{"formula": "FeNi", "sg": "Pm-3m", "xc": "EAM (force field)", "cell volume per atom [Å^3/atom]": 10.8, "observed": "FeNi (P4/mmm): volume 11.49 Å³/atom (diffraction)"}
{"formula": "YSc6AlN8", "sg": "Pm", "xc": "SevenNet-l3i5 (machine-learned potential)", "cell volume per atom [Å^3/atom]": 11.7}
{"formula": "CuNiLi2O4", "sg": "I-4m2", "xc": "PBEsol", "cell volume per atom [Å^3/atom]": 8.2}
{"formula": "ZrVN2", "sg": "R-3m", "xc": "r²SCAN", "cell volume per atom [Å^3/atom]": 10.4}
{"formula": "NiHf4Si", "sg": "P4/mcc", "xc": "PBE", "cell volume per atom [Å^3/atom]": 18.4}
{"formula": "AgInSe2 (silver indium selenide)", "sg": "R-3m", "xc": "PBEsol", "cell volume per atom [Å^3/atom]": 21.7, "observed": "AgInSe2 (I-42d): volume 27.27 Å³/atom (diffraction)"}
{"formula": "VY2N2O2", "sg": "P-6m2", "case": "at 2.5 GPa", "xc": "MACE-MPA-0 (machine-learned potential)", "cell volume per atom [Å^3/atom]": 13.4}
{"formula": "h-FeLuO3", "sg": "P63cm", "case": "-0.8% uniaxial strain along [0001]", "xc": "PBE", "cell volume per atom [Å^3/atom]": 12.0, "observed": "unstrained FeLuO3 (Pnma): volume 10.94 Å³/atom (diffraction)"}
{"formula": "Li2Ni3VO8", "sg": "P2/c", "xc": "PBE+U", "cell volume per atom [Å^3/atom]": 10.6}
{"formula": "SnIn3Ag3Sb", "sg": "Pm", "case": "-2.4% biaxial strain in the (010) plane", "xc": "LDA", "cell volume per atom [Å^3/atom]": 22.2}
{"formula": "HgCaGeSb2", "sg": "P-6m2", "case": "-0.8% biaxial strain in the (0001) plane", "xc": "PBEsol", "cell volume per atom [Å^3/atom]": 29.7}
{"formula": "SnGeO4", "sg": "Cmmm", "xc": "PBE", "cell volume per atom [Å^3/atom]": 11.1}
{"formula": "Co2NiSi6", "sg": "P-3m1", "case": "-1.2% uniaxial strain along [0001]", "xc": "MACE-MPA-0 (machine-learned potential)", "cell volume per atom [Å^3/atom]": 13.0}
{"formula": "AlGa3N4", "sg": "P-43m", "case": "+1% uniaxial strain along [111]", "xc": "GFN1-xTB (tight binding)", "cell volume per atom [Å^3/atom]": 12.8}
{"formula": "Ga4N3As", "sg": "P3m1", "xc": "PET-MAD-S 1.6 (machine-learned potential)", "cell volume per atom [Å^3/atom]": 13.7}
{"formula": "SrSnO3 (strontium stannate)", "sg": "Imma", "case": "+0.8% uniaxial strain along [100]", "xc": "PBE", "cell volume per atom [Å^3/atom]": 13.9, "observed": "unstrained SrSnO3 (Pnma): volume 13.07 Å³/atom (diffraction)"}
{"formula": "GeSi3O8", "sg": "P3", "xc": "PBEsol", "cell volume per atom [Å^3/atom]": 16.3}
{"formula": "GaCsSeTe", "sg": "Fmmm", "xc": "PBE", "cell volume per atom [Å^3/atom]": 36.0}
{"formula": "PbHfO3 (lead hafnate)", "sg": "Pbam", "case": "+1% uniaxial strain along [010]", "xc": "PBE", "cell volume per atom [Å^3/atom]": 14.4, "observed": "unstrained PbHfO3 (Pbam): volume 14.12 Å³/atom (diffraction)"}
{"formula": "Nb2LiNaO6", "sg": "R3", "xc": "LDA", "cell volume per atom [Å^3/atom]": 11.0}
{"formula": "PtNi3Si4", "sg": "Pm", "case": "-1% biaxial strain in the (001) plane", "xc": "PET-OMat-S (machine-learned potential)", "cell volume per atom [Å^3/atom]": 12.8}
{"formula": "InGaPSb", "sg": "Pmm2", "xc": "PBEsol", "cell volume per atom [Å^3/atom]": 26.8}
{"formula": "InGaAl2P4", "sg": "P3m1", "case": "P3m1 order with 20% unlike pairs", "xc": "PBEsol", "cell volume per atom [Å^3/atom]": 21.5}
{"formula": "GaAl5P6", "sg": "P31m", "case": "-0.8% biaxial strain in the (0001) plane", "xc": "GFN1-xTB (tight binding)", "cell volume per atom [Å^3/atom]": 21.3}
{"formula": "rock-salt silver chloride", "case": "at 2 GPa", "xc": "PET-OMat-S (machine-learned potential)", "cell volume per atom [Å^3/atom]": 21.1, "observed": "AgCl (Fm-3m) at ambient pressure: volume 21.33 Å³/atom (diffraction)"}
{"formula": "GaCuBaP2", "sg": "I-4m2", "case": "-1% uniaxial strain along [100]", "xc": "SevenNet-0 (machine-learned potential)", "cell volume per atom [Å^3/atom]": 20.9}
{"formula": "LiInSnSb2", "sg": "P-4m2", "xc": "PBE", "cell volume per atom [Å^3/atom]": 34.4}
{"formula": "LaScTa2O8", "sg": "Cm", "case": "-0.75% biaxial strain in the (001) plane", "xc": "PBEsol", "cell volume per atom [Å^3/atom]": 13.1}
{"formula": "Cd2SSe", "sg": "P-4m2", "xc": "Stillinger-Weber (force field)", "cell volume per atom [Å^3/atom]": 26.2}
{"formula": "AlGaTi2", "sg": "Cmmm", "case": "+1.5% biaxial strain in the (100) plane", "xc": "PBEsol", "cell volume per atom [Å^3/atom]": 15.8}
{"formula": "V3LiCs2F12", "sg": "R-3m", "xc": "PBE+U", "cell volume per atom [Å^3/atom]": 16.5}
{"formula": "GaInPAs", "sg": "Cm", "case": "+3% biaxial strain in the (001) plane", "xc": "PET-OMat-S (machine-learned potential)", "cell volume per atom [Å^3/atom]": 26.0}